At the DFT-HSE06 level, CaYMo2O8 (space group I-4, No. 82) shows a calculated band gap of 1.60 eV. At the DFT-HSE06 level, LaPt2Au3 (space group P6/mmm, No. 191) shows a calculated band gap of 0.00 eV. According to DFT-HSE06, Cs2BiCuBr6 (space group Fm-3m, No. 225) has a calculated band gap of 1.61 eV. At the GW (G₀W₀@r2SCAN) level, Mg2Zn3SeS4 (space group I-4m2, No. 119) shows a calculated band gap of 4.03 eV. According to DFT-r2SCAN, Zr3NbN (space group Pm-3m, No. 221) has a calculated band gap of 0.00 eV. Experiment gives CdSe0.8Te0.2 (alloy, P63mc) a band gap of 1.56 eV (film, optical absorption). According to DFT-HSE06, Cd5TeSe4 (space group P3m1, No. 156) has a calculated band gap of 0.86 eV. According to GW (G₀W₀@r2SCAN), CaGe2O5 (space group P-1, No. 2) has a calculated band gap of 5.47 eV. At the DFT-HSE06 level, Al2Ge2O7 (space group P2_1/c, No. 14) shows a calculated band gap of 5.46 eV. According to DFT-HSE06, IrOCl3 (space group P4_2/mnm, No. 136) has a calculated band gap of 0.85 eV. According to r2SCAN+rVV10, C15H11IO4 (space group P-1, No. 2) has a calculated band gap of 2.91 eV. According to r2SCAN+rVV10, Sr2SbI (space group R-3m) has a calculated band gap of 1.39 eV. At the r2SCAN+rVV10 level, Sr6PN2Cl3 (space group C2/m, No. 12) shows a calculated band gap of 1.96 eV. At the r2SCAN+rVV10 level, Rb2PrSmSe4 (space group P2/m, No. 10) (remark: 4f levels left out) shows a calculated band gap of 2.16 eV. According to DFT-HSE06, Lu3(SeO3)4F (space group P6_3, No. 173) has a calculated band gap of 6.25 eV. According to DFT-HSE06, Na2Ce2NpS6 (space group C2/m, No. 12) has a calculated band gap of 2.26 eV. At the DFT-HSE06 level, YSnOSe2 (space group P4/nmm) shows a calculated band gap of 0.00 eV.